Within GGA-PBE, the (0001) surface of α-quartz GeO2 (space group P3121) (11.2 Å film) is found to have an ionisation energy of 8.23 eV. Within GGA-PBE, the point defect Sr_Rb in rubidium bromide (space group Immm) (under +3% of biaxial strain in the (110) plane, 6.25% Sr) is found to have a lattice parameter a of 4.862 angstrom, a unit-cell edge length b of 5.112 angstrom, a c of 7.229 angstrom, an average distance from the impurity site to the 6 nearest atoms of 3.153 angstrom and a relative variation of the volume per atom of 0.226 %. Within rSCAN, the sodium yttrium sulfide(112̄0) surface (space group R3̄m) (3.9 Å film) is found to have an ionisation energy of 5.91 eV. FeCr2O4 (space group Fd-3m) was studied in revPBE, where its max. atomic spin moment m_s equals 3.414 μB. GaMg₂Be₉ (space group P6̄2m) was studied in r²SCAN, where its compression modulus equals 85 GPa. Ga₂In₂SSe₃ (space group P3m1) (under -0.5% of biaxial strain in the (0001) plane) was studied in revPBE+D3(BJ), where its computed largest spacing between adjacent energy levels near the Fermi level equals 0.617 eV and its computed energy gap between occupied and unoccupied states equals 0.617 eV. the zinc orthogermanate(110) surface (space group I4̄2d) (7.6 Å film) was studied in HSE06@PBE, where its computed smallest valence-to-conduction band gap at the same k-point equals 4.062 eV. Experimentally, bulk Zn2GeO4 (R-3) has a band gap of 4.4 eV (powder, diffuse reflectance). Within PBE+D3(BJ), the neutral point defect Se_S in ZnCdSSe (space group P3m1) (36-atom cell, from the pure elements) (remark: doubtful: it includes the strain energy of another functional's geometry) is found to have a formation energy E_f of 0.21 eV. Within optB88-vdW, ScInLa₂O₆ (space group R3) is found to have a computed electronic band gap of 4.02 eV. the cubic gallium monophosphide(110) surface (9.6 Å film) was studied in GGA-PBEsol, where its ionisation energy equals 5.31 eV. As measured, the (110) surface of GaP (F-43m) has an ionisation energy of 5.95 eV ((110) face). the C49-titanium disilicide(001) surface (3.6 Å film) was studied in GGA-PBE, where its work function equals 4.32 eV. As measured, TiSi2 (Fddd) has a work function of 4.1 eV. the FeSi-type manganese silicide(001) surface (6.8 Å film) was studied in GGA-PBEsol, where its work function equals 4.35 eV.